Calculated properties

Crystal & Symmetry & System & experimental value & Method & Remark & Result \\
\hline
hexagonal Cr$_2$NZn & P6$_3$/mmc & - & - & optB88-vdW & - & density of states within about 0.2 eV of the Fermi energy 0.714 states/eV per atom; VRH shear modulus G 87.29 GPa; Hill Young's modulus E$_H$ 224.0 GPa; single-crystal elastic constant C11 261.5 GPa; single-crystal elastic constant C12 68.18 GPa; single-crystal elastic constant C13 158.2 GPa \\
tetragonal FePd$_2$Rh & P4/mmm & spins parallel & - & LDA (VWN) & - & net magnetic moment μ 1.04 Bohr magnetons per atom \\
MgY2Cu2 & P4/mbm & - & - & AM05 & - & calculated VBM–CBM gap 0.00 eV \\
tetragonal HfSc$_2$Zn$_3$ & P4/mmm & - & - & DFT-r2SCAN & - & calculated VBM–CBM gap 0.00 eV \\
trigonal H$_6$MgSr$_2$ & P-3m1 & +2% uniaxial strain along [11-20], other dimensions held & - & vdW-DF-cx & doubtful & hole eff. mass (directional harmonic avg.) 0.505 m_e \\
tetragonal In$_4$PSb$_3$ & I-42m & on the lattice of In4AsSb3 & - & DFT-r2SCAN & - & compression modulus 43 GPa \\
NaLiInSbS4 & P2/m & - & - & PET-OMAD-S (machine-learned potential) & - & frequency of the lowest Γ-point optical mode (negative values denote imaginary frequencies) 58.77 1/cm \\
C4H12Cl2PtS2 & P21/c & at 1 GPa & - & rVV10 & doubtful & hole eff. mass (directional harmonic avg.) 9.082 m_e \\
Pt3PdSe8 & C2/m & - & - & rev-vdW-DF2 & - & calculated VBM–CBM gap 0.00 eV \\
hexagonal AlC$_2$PbSc$_4$ & P-6m2 & - & - & PET-OMAD-S (machine-learned potential) & - & frequency of the lowest Γ-point optical mode (negative values denote imaginary frequencies) 42.22 1/cm \\
rhombohedral At$_3$P & R-3 & +1.5% biaxial strain in the (0001) plane, other dimensions held & - & rev-vdW-DF2 & - & average nearest-neighbour interatomic distance 2.744 Å; minimum first-shell distance around P 2.744 Å; first-shell P bond distance (max.) 3.138 Å \\
monoclinic InLaN$_8$Sc$_6$ & C2/m & - & - & PET-OMat-S+D3(BJ) (machine-learned potential) & - & average volume per atom 12.4 Å^3/atom \\
trigonal Nb$_2$O$_9$Sr$_3$Ti & P-3m1 & - & - & DFT-r2SCAN & - & single-crystal elastic constant C33 298.9 GPa; single-crystal elastic constant C44 115.7 GPa; isotropic Poisson ratio (VRH) 0.271; longitudinal wave velocity of the polycrystalline aggregate 7.600 km/s; polycrystalline shear wave velocity 4.258 km/s; Debye temperature (elastic) 603.9 K \\
tetragonal Fr$_2$H$_4$Ni & I4/mmm & at 4.5 GPa & - & DFT-PBEsol & - & onset of the high-absorption region (α ≥ 10/μm) 2.558 eV; power reflection coefficient at 589 nm 16.67 %; refractive index n (λ = 589 nm) 2.330; extinction coefficient κ (λ = 589 nm) 0.309; refractive index n (λ = 193 nm) 2.135; extinction coefficient κ (λ = 193 nm) 0.901 \\
monoclinic Br$_4$C$_6$O$_6$Ru$_2$ & C2/m & - & - & CHGNet 0.3.0+D3(BJ) (machine-learned potential) & - & average volume per atom 19.3 Å^3/atom \\
FeNi2B & Pnma & +1% biaxial strain in the (001) plane & - & TM & - & density of states within about 0.4 eV of the Fermi energy 0.703 states/eV per atom; spin polarization ratio near the Fermi energy -45.85 %; maximum atom-resolved spin moment 2.449 μB \\
tetragonal AgInS$_2$ & - & +0.75% biaxial strain in the (001) plane & unstrained AgInS2 (I-42d): volume = 24.16 Å³/atom (diffraction) & DFT-PBEsol & - & average volume per atom 24.0 Å^3/atom \\
CaSeO4 & I41/a & - & - & SevenNet-l3i5 (machine-learned potential) & - & average volume per atom 13.0 Å^3/atom \\
Co2Pt2Rh3 & R3m & on the lattice of Co2Pt2Cu3 & - & DFT-PBEsol & - & density of states within about 0.2 eV of the Fermi energy 1.340 states/eV per atom; spin polarization ratio near the Fermi energy -4.71 %; maximum atom-resolved spin moment 1.654 μB \\
orthorhombic PtSi$_2$Ti & Pmmm & - & - & PET-MAD-S 1.6 (machine-learned potential) & doubtful: it relaxed to a cell whose proportions differ from the given one's by over 8% & single-crystal elastic constant C44 57.09 GPa; isotropic Poisson ratio (VRH) 0.357; longitudinal wave velocity of the polycrystalline aggregate 5.174 km/s; polycrystalline shear wave velocity 2.440 km/s; Debye temperature (elastic) 339.2 K \\
tetragonal Bi$_4$Pt$_4$Ti$_3$ & I-42m & -2% biaxial strain in the (100) plane & - & DFT-PBEsol & - & calculated direct gap E$_g$,dir 0.836 eV \\
tetragonal Al$_{11}$Ti$_5$ & P4mm & - & - & PET-OMAD-S (machine-learned potential) & - & average volume per atom 15.5 Å^3/atom \\
tetragonal Ba$_2$CoLiN & P4/mmm & on the lattice of Ba2CoAgN & - & r2SCAN+rVV10 & - & net magnetic moment μ 0.00 Bohr magnetons per atom \\
orthorhombic Ga$_4$Ta$_3$ & Immm & - & - & r2SCAN+rVV10 & - & density of states within about 0.2 eV of the Fermi energy 0.451 states/eV per atom \\